Calculated properties

formula	space group	system	method	remark	result	measured
MgW6O12	R3	temperature: 300	Boltzmann equation in PET-MAD, on a structure that the potential relaxed and DFT didn't	-	average phonon thermal conductivity at 300 K from Boltzmann transport with an ML potential 9.42 W/(m K); κ_L along the highest-κ_L direction (BTE, MLIP, 300 K) 13.90 W/(m K); lattice thermal conductivity along the least conductive direction at 300 K (BTE, machine-learned potential) 7.17 W/(m K); highest-to-lowest directional ratio of lattice thermal conductivity κ_l at 300 K obtained by solving the BTE with a machine learning potential (MLP) 1.94; Tr(κ_L)/3 of the isotope-pure crystal at 300 K from the phonon Boltzmann equation with an ML interatomic potential 9.45 W/(m K); mode-averaged relative phonon linewidth ⟨Γ/ω⟩ (MLFF + BTE, 300 K) 1.39 %	-
CuGaTe2	P-4m2	temperature: 300	Boltzmann equation in PET-MAD, on a structure that the potential relaxed and DFT didn't	-	average phonon thermal conductivity at 300 K from Boltzmann transport with an ML potential 14.84 W/(m K); κ_L along the highest-κ_L direction (BTE, MLIP, 300 K) 15.44 W/(m K); lattice thermal conductivity along the least conductive direction at 300 K (BTE, machine-learned potential) 13.63 W/(m K); highest-to-lowest directional ratio of lattice thermal conductivity κ_l at 300 K obtained by solving the BTE with a machine learning potential (MLP) 1.13; Tr(κ_L)/3 of the isotope-pure crystal at 300 K from the phonon Boltzmann equation with an ML interatomic potential 15.25 W/(m K); mode-averaged relative phonon linewidth ⟨Γ/ω⟩ (MLFF + BTE, 300 K) 0.92 %	CuGaTe2 (chalcopyrite, I-42d): thermal conductivity = 0.064 W/(cm K)
Hf3Co2CuSn2Sb	No. 44	temperature: 300	Boltzmann equation in PET-MAD, on a structure that the potential relaxed and DFT didn't	-	average phonon thermal conductivity at 300 K from Boltzmann transport with an ML potential 9.87 W/(m K); κ_L along the highest-κ_L direction (BTE, MLIP, 300 K) 10.56 W/(m K); lattice thermal conductivity along the least conductive direction at 300 K (BTE, machine-learned potential) 8.80 W/(m K); highest-to-lowest directional ratio of lattice thermal conductivity κ_l at 300 K obtained by solving the BTE with a machine learning potential (MLP) 1.20; Tr(κ_L)/3 of the isotope-pure crystal at 300 K from the phonon Boltzmann equation with an ML interatomic potential 9.99 W/(m K); mode-averaged relative phonon linewidth ⟨Γ/ω⟩ (MLFF + BTE, 300 K) 0.66 %	-
CuFe4Au3O8	R-3m	temperature: 300, grain: 50	Boltzmann equation in PET-OMat, on a structure that the potential relaxed and DFT didn't	-	average phonon thermal conductivity at 300 K from Boltzmann transport with an ML potential 13.95 W/(m K); κ_L along the highest-κ_L direction (BTE, MLIP, 300 K) 22.72 W/(m K); lattice thermal conductivity along the least conductive direction at 300 K (BTE, machine-learned potential) 9.56 W/(m K); highest-to-lowest directional ratio of lattice thermal conductivity κ_l at 300 K obtained by solving the BTE with a machine learning potential (MLP) 2.38; Tr(κ_L)/3 of the isotope-pure crystal at 300 K from the phonon Boltzmann equation with an ML interatomic potential 14.02 W/(m K); mode-averaged relative phonon linewidth ⟨Γ/ω⟩ (MLFF + BTE, 300 K) 1.87 %	-
La5Bi2Th3SbO8Te	No. 99	temperature: 300	Boltzmann equation in PET-MAD, on a structure that the potential relaxed and DFT didn't	-	average phonon thermal conductivity at 300 K from Boltzmann transport with an ML potential 6.93 W/(m K); κ_L along the highest-κ_L direction (BTE, MLIP, 300 K) 9.51 W/(m K); lattice thermal conductivity along the least conductive direction at 300 K (BTE, machine-learned potential) 1.78 W/(m K); highest-to-lowest directional ratio of lattice thermal conductivity κ_l at 300 K obtained by solving the BTE with a machine learning potential (MLP) 5.33; Tr(κ_L)/3 of the isotope-pure crystal at 300 K from the phonon Boltzmann equation with an ML interatomic potential 7.01 W/(m K); mode-averaged relative phonon linewidth ⟨Γ/ω⟩ (MLFF + BTE, 300 K) 1.15 %	-
BaZnSnP2	No. 166	temperature: 300	Boltzmann equation in PET-MAD, on a structure that the potential relaxed and DFT didn't	-	average phonon thermal conductivity at 300 K from Boltzmann transport with an ML potential 5.38 W/(m K); Tr(κ_L)/3 of the isotope-pure crystal at 300 K from the phonon Boltzmann equation with an ML interatomic potential 5.71 W/(m K); mode-averaged relative phonon linewidth ⟨Γ/ω⟩ (MLFF + BTE, 300 K) 1.35 %; off-diagonal fraction κ_OD/κ_L at 300 K (phonon Boltzmann transport, MLFF) 2.93 %; relative weight of the four-phonon channel in the scattering of phonons that carry heat, from MLIP-based Boltzmann transport at 300 K 15.2 %; Λ at κ_cum/κ_L = 0.5 (MLP-based phonon BTE, 300 K) 31.3 nm	-
AgCuVO4	No. 62	temperature: 300	Boltzmann equation in PET-MAD, on a structure that the potential relaxed and DFT didn't	-	average phonon thermal conductivity at 300 K from Boltzmann transport with an ML potential 1.48 W/(m K); κ_L along the highest-κ_L direction (BTE, MLIP, 300 K) 1.76 W/(m K); lattice thermal conductivity along the least conductive direction at 300 K (BTE, machine-learned potential) 1.32 W/(m K); highest-to-lowest directional ratio of lattice thermal conductivity κ_l at 300 K obtained by solving the BTE with a machine learning potential (MLP) 1.33; Tr(κ_L)/3 of the isotope-pure crystal at 300 K from the phonon Boltzmann equation with an ML interatomic potential 1.48 W/(m K); mode-averaged relative phonon linewidth ⟨Γ/ω⟩ (MLFF + BTE, 300 K) 5.12 %	-
Fe2O3	No. 44	temperature: 300	Boltzmann equation in PET-OMat, on a structure that the potential relaxed and DFT didn't	without scattering by spins	average phonon thermal conductivity at 300 K from Boltzmann transport with an ML potential 4.38 W/(m K); κ_L along the highest-κ_L direction (BTE, MLIP, 300 K) 5.36 W/(m K); lattice thermal conductivity along the least conductive direction at 300 K (BTE, machine-learned potential) 3.81 W/(m K); highest-to-lowest directional ratio of lattice thermal conductivity κ_l at 300 K obtained by solving the BTE with a machine learning potential (MLP) 1.41; Tr(κ_L)/3 of the isotope-pure crystal at 300 K from the phonon Boltzmann equation with an ML interatomic potential 4.39 W/(m K); MLIP lattice thermal conductivity in the a direction at 300 K from the phonon BTE 5.36 W/(m K)	Fe2O3 (R-3c): thermal conductivity = 11.3 W/(m K) (300 K); Fe2O3 (haematite, R-3c): thermal conductivity = 14.8 W/(m K) (single crystal, in the basal plane, 298 K)